Simulation summary

Compound  Symmetry  System  Functional  Result  measured
trigonal calcium niobium oxide (Ca4Nb2O9)  P-3c1  -  a hybrid's calculation of manganese's light (HSE06 ΔSCF on r2SCAN+U's structure, scaled to measurement)  emission energy Eem of Mn²⁺ 1.94 eV  -
1T-HfS2  P-3m1  start: r²SCAN, carriers: electrons  G0W0 from r2SCAN, with spin-orbit coupling where it matters, at 300 K  DOS mass of electrons mde from G0W0 quasiparticle bands 2.20 m_0  -
In2Nb4N3  R-3m  -  r²SCAN  ΔHf -0.84 eV per atom  -
triclinic Nd7B8C8Te2SeS2  P1  -  r2SCAN+rVV10  ΔHf -0.95 eV per atom  -
tetragonal SrMgPt intermetallic  P4/nmm  -  r²SCAN  B0 52 GPa  -
hexagonal SiC  P63  -  r²SCAN  ΔHf -0.21 eV per atom  SiC (phase not stated): formation enthalpy -65.3 kJ/mol, or -0.338 eV/atom (298 K)
LiMg2InTe4  I-42m  -  r2SCAN+rVV10  cell volume per atom 33.1 Å^3/atom  -
SrCaN  P3m1  -  vdW-DF-cx  magnetic moment per atom 0.00 μB per atom  -
rhombohedral K3Ca12Bi4Se3Br9(10-10)  R32  -  r²SCAN  surface energy 0.44 J m-2  -
cubic ScPt2Zn intermetallic  Fm-3m  (331) face  r²SCAN  surface energy 1.44 J m-2  -
monoclinic TiTeO5  P21/c  -  r2SCAN+rVV10  shear modulus G 87 GPa; tensile modulus 217 GPa  -
tetragonal lanthanum lutetium antimonide (LaLuSb)  I4/mmm  -  r²SCAN  ΔHf -0.97 eV per atom  -
tetragonal lanthanum yttrium mercury nitride (La2Y8HgN10)  I4/mmm  -  r²SCAN  mass density 6.44 g/cm³; E_compound − E_competing phases 36 meV/atom; cohesive energy per atom 5.99 eV per atom; DOS at EF 0.13 per eV per atom  -
rhombohedral silver sulfide (AgS)  R-3m  -  r2SCAN+rVV10  magnetic moment per atom 0.00 μB per atom  -
monoclinic MoTe2O7  P21/c  K interstitial (K_i)  the study of a defect (r2SCAN, against HSE06's band edges, with one trapped carrier's self-interaction removed)  defect formation energy (DFE) with EF at the center of the band gap, under defect-favoring growth conditions 0.99 eV; K_i formation energy (EF at midgap, elemental K reference) -2.22 eV  -
tetragonal RbIn31 intermetallic  I4/mmm  -  GGA-PBEsol  ΔHf 0.01 eV per atom  -
rhombohedral scandium magnesium carbide (Sc2MgC)  R-3m  -  r²SCAN  B0 62 GPa  -
monoclinic Cs2MgSiTe4  P2/c  -  r2SCAN+rVV10  cell volume per atom 40.8 Å^3/atom  -
monoclinic thorium molybdenum oxide (ThMo2O8)  P21/c  -  r²SCAN  shear modulus G 22 GPa; tensile modulus 57 GPa  -
Sr10CoFe4Mo5O30  P-1  -  r2SCAN+U  B0 142 GPa  -
orthorhombic indium aluminum fluoride (In3AlF6)  Immm  -  HSE  theoretical minimum vertical gap between the valence and conduction bands 3.94 eV  -
cubic TiMoRe2 intermetallic  Fm-3m  dilute Cu solute  r²SCAN  solution energy of Cu relative to its pure element 0.76 eV; ΔH_sol(Cu) at saturation 0.76 eV; Cu impurity relaxation volume Ω_rel -1.7 Å^3; enthalpy of solution at saturation relative to that from the pure element 0.00 eV  -
rhombohedral calcium hafnium titanium oxide (Ca2HfTiO6)  R-3  -  r²SCAN  B0 144 GPa  -
trigonal titanium gold nitride (Ti3Au4N2)  P-3m1  -  GGA-PBEsol  magnetic moment per atom 0.00 μB per atom  -
hexagonal niobium tungsten selenide (Nb4W9Se26)  P-62c  -  r2SCAN+rVV10  ΔHf -0.71 eV per atom  -
Ca7Sc2O10  P-1  -  r²SCAN  mass density 3.40 g/cm³; cohesive energy per atom 6.04 eV per atom  -
trigonal tungsten nitride (W31N48)  P-31m  -  r²SCAN  mass density 12.20 g/cm³; E_compound − E_competing phases 84 meV/atom; cohesive energy per atom 6.51 eV per atom; DOS at EF 0.22 per eV per atom  -
ZrIr2Zn  Fm-3m  -  r²SCAN  mass density 14.36 g/cm³; E_compound − E_competing phases -2 meV/atom; cohesive energy per atom 6.09 eV per atom; DOS at EF 0.08 per eV per atom  -
cinnabar-type HgTe(10-10)  -  -  r2SCAN+rVV10  ionization energy 5.09 eV  HgTe (F-43m): ionisation energy 5.5 eV (photoelectric threshold)
tetragonal Ir10Au16Be14Zn4Al  I4/m  -  r²SCAN  mass density 15.17 g/cm³; E_compound − E_competing phases 26 meV/atom; cohesive energy per atom 4.59 eV per atom; DOS at EF 0.20 per eV per atom  -
rhombohedral NaNi2Al2Ge2SbO12  R3  -  r2SCAN+U  B0 212 GPa  -
PaBeAl3C4  Cm  -  r²SCAN  shear modulus G 94 GPa; tensile modulus 239 GPa  -